DFT results

- TaSiC₂ [R3m, No. 160]: PBEsol N(E) within ~0.2 eV of EF 0.385 states/eV per atom, average Fermi velocity 3.719 10⁵ m/s
- IrScCaSrO₆ [F4̄3m, No. 216]: vdW-DF2 (remark: doubtful: it includes the strain energy of another functional's geometry) heat of formation -2.7 eV/atom
- AgKBrI [R3m, No. 160], at 1.5 GPa: PBEsol harmonic mean of the directional hole effective masses 0.749 m_0
- MoS₂, free-standing 2D crystal: PBE electron effective mass 0.45 m_0
- HfTi4V2N7 [R3m], -2.25% biaxial strain in the (0001) plane: PBEsol out-of-plane strain ε⊥ for the (0001) orientation 1.870 %
- CoMo₇ [Cmmm, No. 65]: MACE-MPA-0 (machine-learned potential) (remark: without LO-TO splitting) highest optical phonon frequency at Γ 228 cm-1
- bcc Na: PBE (remark: doubtful) unit cell dimension a 4.212 Å, average nearest-neighbor distance ⟨dNN⟩ 3.647 Å, minimum first-shell coordination distance d_min of Na 3.647 Å, distance from sodium to the furthest atom in its first coordination sphere 3.647 Å; vs measured: a = 4.23 Å (bcc, near the 23 K martensitic transition)
- CuAgZr₄ [C2/m, No. 12], (010) plane strained biaxially by +0.75%: PBEsol cell volume per atom 20 Å3/atom
- Co₂ReMoP₂ [Pmn2₁, No. 31]: PET-OMat-S (machine-learned potential) arithmetic mean of the Voigt and Reuss shear moduli 122.0 GPa, E_VRH 315.0 GPa
- ZnSnS₂ [P4mm, No. 99]: LDA computed E_gap 0.0 eV
- TaBiBa₂O₆ [R3̄, No. 148]: r²SCAN (remark: doubtful: it includes the strain energy of another functional's geometry) heat of formation -2.8 eV/atom
- ordered SnS₀.₅Se₀.₅ [Pmm2, No. 25], ε = -1.5% along [010], all other strain components zero: PBEsol (remark: without LO-TO splitting) highest optical phonon frequency at Γ 108 cm-1
- PtIrMo₆ [Pm3̄, No. 200], under +1.12% shear between [110] and [001]: PET-OMat-S (machine-learned potential) total energy per atom referenced to zero strain 0.373 meV atom⁻¹, τ_shear 0.707 GPa
- Ti₂PbEuO₆ [P4/mmm, No. 123]: PBEsol cell volume per atom 12 Å3/atom
- TaHfSe₄ [C2/m, No. 12], (001) plane strained biaxially by -1%: PBE+D3(BJ) cell volume per atom 22 Å3/atom
- CdZrO3 [R3c], +1% biaxial strain in the (10-10) plane: PBEsol cell parameter along the c axis 14.65 Å, mass per unit volume 6.409 g/cm^3, average nearest-neighbor distance ⟨dNN⟩ 2.093 Å, minimum first-shell coordination distance d_min of Zr 2.057 Å, distance from zirconium to the furthest atom in its first coordination sphere 2.178 Å, out-of-plane strain ε⊥ for the (101̄0) orientation -0.949 %
- ZnGeN₂ [P6̄m2, No. 187], using the ZnSiN₂ cell parameters: PBE+D3(BJ) N(E) within ~0.2 eV of EF 0.376 states/eV per atom
- spinel Y2CdS4 [Fd-3m]: PBEsol (remark: doubtful) total (electronic + ionic) dielectric constant 14
- Sc2InGaO6 [P-3m1], -0.8% biaxial strain in the (0001) plane: PBEsol cell volume per atom 12 Å3/atom
- V3Ga [Cmmm]: revPBE N(E) within ~0.2 eV of EF 1.036 states/eV per atom, average Fermi velocity 2.982 10⁵ m/s
- ordered Zr₀.₂₅Ti₀.₇₅N [C2/m, No. 12], uniaxially strained by +0.75% along [001]: WC cell volume per atom 10 Å3/atom
- InP₃O₉ [Cc, No. 9], (001) plane strained biaxially by -1.5%: PET-OMAD-S+D3(BJ) (machine-learned potential) total energy per atom referenced to zero strain 2.167 meV atom⁻¹, mean in-plane stress σ∥ (positive = tensile) -1.792 GPa
- NaAgGeS3 [P21]: r²SCAN computed E_gap 1.9 eV
- wurtzite AlAs, using the GaAs cell parameters: PBE (remark: without LO-TO splitting) highest optical phonon frequency at Γ 343 cm-1; vs measured: unstrained AlAs (zinc blende, F-43m): highest zone-centre phonon 363 cm⁻¹ (Raman)